Simulation summary

r²SCAN+SOC run on Ca3YHf2As6 (C2/m), (010) face, film thickness 5.9 Å finished: density of states within about 0.2 eV of the Fermi level = 0.434 states/eV per atom
vdW-DF-C09 run on LaY4Bi4Sb (Immm) (remark: doubtful: it includes the strain energy of another functional's geometry) finished: formation energy = -1.04 eV/atom
r2SCAN run on BaMg2Si2 (I4/mmm), (100) face, film thickness 6.9 Å finished: surface energy = 1.01 J/m2
optB86b-vdW run on B1 indium(III) phosphide, Pd incorporated on the In sublattice (Pd_In), 1 in every 16 substituted finished: density of states within about 0.4 eV of the Fermi level = 0.468 states/eV per atom
HSE06 run on magnesium aluminum oxide (Cmcm) finished: computed widest gap near the Fermi level = 7.109 eV, computed gap between filled and empty levels = 7.109 eV
Stillinger-Weber (force field) run on HgZn3S3Te (P3m1) finished: shear modulus (Hill average) = 33.55 GPa, Young's modulus (Hill average) = 90.12 GPa, elastic constant C11 = 161.9 GPa, elastic constant C12 = 83.20 GPa, elastic constant C13 = 63.75 GPa, elastic constant C33 = 127.7 GPa
PBEsol run on Zr3TaMn8 (Cm), Cu incorporated on the Mn sublattice (Cu_Mn) (site 3 of 4), 1 in every 24 substituted finished: lattice constant a = 8.546 Å, lattice constant b = 4.824 Å, lattice constant c = 8.351 Å, mean distance from the doped site to its 6 nearest neighbours = 2.481 Å, change in volume per atom = 0.102 %
HSE06 run on BaVS2O8 (R-3), W incorporated on the vanadium sublattice (W_V), 1 in every 4 substituted finished: computed gap between filled and empty levels = 1.758 eV, net spin moment of the cell = 11 μB, largest spin moment on one atom = 2.703 μB
rSCAN run on MgAgPdAl2 (P-1) (remark: doubtful: it includes the strain energy of another functional's geometry) finished: energy of mixing from MgAg2Al2 and MgPd2Al2 in the C2/m structure = -21.18 meV/atom
LDA run on Pb3Sn2SSe4 (I4/mmm) (remark: doubtful: it includes the strain energy of another functional's geometry) finished: formation energy = -0.50 eV/atom
r²SCAN+rVV10 run on SrCoRuGe2 (I-4m2) finished: density of states within about 0.4 eV of the Fermi level = 0.496 states/eV per atom
r2SCAN run on Na2PdS2 (Cmc21), Se incorporated on the S sublattice (Se_S) (5-fold site), 1 in every 20 substituted finished: computed widest gap near the Fermi level = 1.173 eV, computed gap between filled and empty levels = 1.173 eV
HSE06 run on layered lithium chromite (R-3m) (remark: not the ground state) finished: computed widest gap near the Fermi level = 4.153 eV, computed gap between filled and empty levels = 4.153 eV, largest spin moment on one atom = 2.875 μB [lab value: ordered moment = 2.68 μB (for Cr, neutron diffraction)]
r2SCAN run on YPdBC (P4/nmm), (100) face, film thickness 5.6 Å finished: mean distance to the nearest neighbour = 1.879 Å, distance between the film's outermost nuclei = 3.854 Å, shortest distance between two atoms = 1.431 Å
PBEsol run on ordered ZrSb0.5As0.25P0.25 (P-3m1) finished: lattice constant a = 3.833 Å, lattice constant c = 13.29 Å, density = 7.015 g/cm³, mean distance to the nearest neighbour = 2.694 Å, shortest distance between two atoms = 2.586 Å
PBEsol run on LiScAuAl (F-43m) finished: electron effective mass = 0.83 m_e